Ga3AlN4 in Pm
functional: HSE
calculated energy gap: 3.7 eV
measured: Ga3AlN4 (alloy, P63mc): band gap 3.95 eV (film, 106 nm, 300 K, spectroscopic ellipsometry)

YAgTe2 in P-42_1m
functional: HSE
calculated energy gap: 1.4 eV

Ca2PN3 in Cmce
functional: an optimally tuned hybrid
calculated energy gap: 4.4 eV

RbSbSe2 in P-1
functional: DD-r²SCANH with spin-orbit coupling
calculated energy gap: 2.6 eV